First-principles data

DFT-PBE run on ordered Hg0.375Zn0.625S (space group P3m1, no. 156), Pb replacing Hg (site 3 of 3), site fraction 1/9 finished: computed largest energy gap near the Fermi level = 0.720 eV, computed energy of the lowest unoccupied state relative to the highest occupied state = 0.720 eV
PBE0@PBE run on Ge3Si3N8 (space group Pm), C substituting for N (site 6 of 8), 1 in 16 (remark: doubtful) finished: computed largest energy gap near the Fermi level = 2.659 eV
HSE06@PBE run on ordered Mg0.5Hg0.5I2 (space group P21/m, no. 11), neutral vacant Mg site, cell size N_atoms = 24 finished: computed largest energy gap near the Fermi level = 2.342 eV, computed energy of the lowest unoccupied state relative to the highest occupied state = 2.342 eV
DFT-PBE run on ordered GaP0.5As0.5 (space group P3m1, no. 156), neutral As antisite on the P site, cell size N_atoms = 36 finished: computed largest energy gap near the Fermi level = 0.702 eV, computed energy of the lowest unoccupied state relative to the highest occupied state = 0.702 eV; vs experiment: undoped GaP0.5As0.5 (alloy, F-43m): band gap 2.0 eV (300 K)
DFT-PBE run on MnBi2Se2Te2, sheet finished: computed largest energy gap near the Fermi level = 0.587 eV, computed energy of the lowest unoccupied state relative to the highest occupied state = 0.587 eV
DFT-PBEsol run on Y2GeSiO7 (space group Cm, no. 8), neutral vacant Si site, cell size N_atoms = 55 finished: computed largest energy gap near the Fermi level = 3.095 eV, computed energy of the lowest unoccupied state relative to the highest occupied state = 0.260 eV
revPBE run on hafnium germanate (HfGeO4) (space group I41/a, no. 88), Bi replacing Ge, site fraction 1/4 finished: computed largest energy gap near the Fermi level = 2.330 eV, computed energy of the lowest unoccupied state relative to the highest occupied state = 0.000 eV
PBE+D3(BJ) run on zinc-blende AlP (space group F-43m), S substituting for P, 1 in 27 finished: computed largest energy gap near the Fermi level = 1.585 eV, computed energy of the lowest unoccupied state relative to the highest occupied state = 0.000 eV; vs experiment: undoped AlP (zinc blende, F-43m): band gap 2.43 eV (298 K)
SCAN run on lithium metaborate (LiBO2) (space group P21/c, no. 14), Cl replacing O (4-fold site), site fraction 1/16 finished: computed largest energy gap near the Fermi level = 2.518 eV, computed energy of the lowest unoccupied state relative to the highest occupied state = 2.035 eV; vs experiment: undoped LiBO2 (P21/c): optical gap 7.56 eV (vacuum-UV transmission cutoff)
PBE+D3(BJ) run on beta-bismuth monoiodide finished: computed largest energy gap near the Fermi level = 0.600 eV, computed energy of the lowest unoccupied state relative to the highest occupied state = 0.600 eV; vs experiment: band gap 0.09 eV (ARPES)
DFT-PBEsol run on Ga5AlP3As3 (space group P1), neutral P vacancy (site 2 of 3), 36-atom cell finished: computed largest energy gap near the Fermi level = 0.267 eV, computed energy of the lowest unoccupied state relative to the highest occupied state = 0.000 eV
DFT-r2SCAN run on ordered YTa0.5Nb0.5O4 (space group P1, no. 1), N replacing O (site 3 of 8), site fraction 1/16 finished: computed largest energy gap near the Fermi level = 1.859 eV, computed energy of the lowest unoccupied state relative to the highest occupied state = 1.058 eV
DFT-PBE run on Cu3AgI4 (space group P-43m), Te substituting for I, 25% Te finished: computed largest energy gap near the Fermi level = 1.260 eV, computed energy of the lowest unoccupied state relative to the highest occupied state = 0.000 eV
DFT-PBE run on GaAlO3 (space group R32, no. 155), neutral vacant Ga site, cell size N_atoms = 40 finished: computed largest energy gap near the Fermi level = 3.405 eV, computed energy of the lowest unoccupied state relative to the highest occupied state = 0.000 eV; vs experiment: GaAlO3 (alloy, R-3c): band gap 6.45 eV (film, XPS energy-loss onset)
r²SCAN+rVV10 run on orthorhombic magnesium germanium nitride, S replacing N (site 1 of 2), site fraction 1/16 finished: computed largest energy gap near the Fermi level = 2.979 eV, computed energy of the lowest unoccupied state relative to the highest occupied state = 0.000 eV; vs experiment: MgGeN2 (Pna21): band gap 4.28 eV (film, optical transmittance)
DFT-PBEsol run on BaSrTi2O6 (space group Pm) finished: computed largest energy gap near the Fermi level = 1.862 eV, computed energy of the lowest unoccupied state relative to the highest occupied state = 1.862 eV; vs experiment: Ba0.5Sr0.5TiO3 (alloy, Pm-3m): optical gap 3.96 eV (film)
DFT-PBE run on ordered Sn0.5Si0.5C (space group P3m1, no. 156), Al replacing Si (site 1 of 3), site fraction 1/9 finished: computed largest energy gap near the Fermi level = 0.958 eV, computed energy of the lowest unoccupied state relative to the highest occupied state = 0.000 eV
DFT-PBEsol run on ordered BaHf0.5Zr0.5O3 (space group P4/mmm, no. 123), N replacing O (next to 1 Hf and 1 Zr), 8.33% N doping finished: computed largest energy gap near the Fermi level = 2.239 eV, computed energy of the lowest unoccupied state relative to the highest occupied state = 0.000 eV
vdW-DF run on Ga5AlAs6 (space group P3m1, no. 156), In replacing Ga (site 3 of 5), site fraction 1/15 finished: computed largest energy gap near the Fermi level = 0.598 eV, computed energy of the lowest unoccupied state relative to the highest occupied state = 0.598 eV
DFT-PBEsol run on indium disilicate (In2Si2O7) (space group C2/m, no. 12) finished: computed largest energy gap near the Fermi level = 2.624 eV, computed energy of the lowest unoccupied state relative to the highest occupied state = 2.624 eV
revPBE run on ScGaAl2O6 (space group R3) finished: computed largest energy gap near the Fermi level = 4.750 eV, computed energy of the lowest unoccupied state relative to the highest occupied state = 4.750 eV
PBEsol+D3(BJ) run on ordered Ge0.5Si0.5O2 (space group Pmmm, no. 47) finished: computed largest energy gap near the Fermi level = 2.981 eV, computed energy of the lowest unoccupied state relative to the highest occupied state = 2.981 eV
DFT-PBE run on AlGaAs2 (space group I-4m2), Se substituting for As (next to 2 Al and 2 Ga), 1 in 16 finished: computed largest energy gap near the Fermi level = 0.743 eV, computed energy of the lowest unoccupied state relative to the highest occupied state = 0.000 eV
HSEsol run on dipotassium tungstate (K2WO4) (space group C2/m, no. 12), neutral vacant K site (site 2 of 2), cell size N_atoms = 28 finished: computed largest energy gap near the Fermi level = 5.723 eV, computed energy of the lowest unoccupied state relative to the highest occupied state = 0.046 eV, total spin moment per cell = 1 μ_B, max. atomic spin moment ms = 0.267 μ_B
DFT-HSE06 run on LuScTa2O8 (space group P2), W substituting for Ta (site 1 of 2), 1 in 4 finished: computed largest energy gap near the Fermi level = 3.240 eV, computed energy of the lowest unoccupied state relative to the highest occupied state = 1.615 eV, total spin moment per cell = 1 μ_B, max. atomic spin moment ms = 0.756 μ_B
DFT-HSE06 run on ordered In0.5Ga0.5S (space group P-6m2, no. 187), Zn replacing Ga, site fraction 1/8 (remark: doubtful: the moment doesn't fit the electron count, so bands are partly filled on this k-mesh) finished: computed largest energy gap near the Fermi level = 1.423 eV, computed energy of the lowest unoccupied state relative to the highest occupied state = 0.000 eV, total spin moment per cell = 0.500 μ_B, max. atomic spin moment ms = 0.084 μ_B
DFT-PBE run on Sc3InN4 (space group Pm-3m), neutral Sc vacancy, 32-atom cell (remark: doubtful: the moment doesn't fit the electron count, so bands are partly filled on this k-mesh) finished: computed largest energy gap near the Fermi level = 0.709 eV, computed energy of the lowest unoccupied state relative to the highest occupied state = 0.000 eV
DFT (LDA) run on SiGe5N8 (space group Pm) finished: computed largest energy gap near the Fermi level = 2.672 eV, computed energy of the lowest unoccupied state relative to the highest occupied state = 2.672 eV
PBE0 run on magnesium phosphide (Mg3P2) (space group Ia-3, no. 206), As replacing P (site 1 of 2), site fraction 1/16 finished: computed largest energy gap near the Fermi level = 2.881 eV, computed energy of the lowest unoccupied state relative to the highest occupied state = 2.881 eV; vs experiment: undoped Mg3P2 (Ia-3): band gap 1.6 eV (approximate value)
DFT-r2SCAN run on YScInN3 (space group P3m1), Sr substituting for Sc, 1 in 4 (remark: doubtful: the moment doesn't fit the electron count, so bands are partly filled on this k-mesh) finished: computed largest energy gap near the Fermi level = 1.449 eV, computed energy of the lowest unoccupied state relative to the highest occupied state = 0.000 eV
r²SCAN+rVV10 run on Ca3GeS (space group Pnma, no. 62), N replacing S, 12.5% N doping (remark: doubtful: the moment doesn't fit the electron count, so bands are partly filled on this k-mesh) finished: computed largest energy gap near the Fermi level = 0.871 eV, computed energy of the lowest unoccupied state relative to the highest occupied state = 0.000 eV
HSE06+D3(BJ) run on Ga3Al2As4Sb (space group Cm) finished: computed largest energy gap near the Fermi level = 0.494 eV, computed energy of the lowest unoccupied state relative to the highest occupied state = 0.494 eV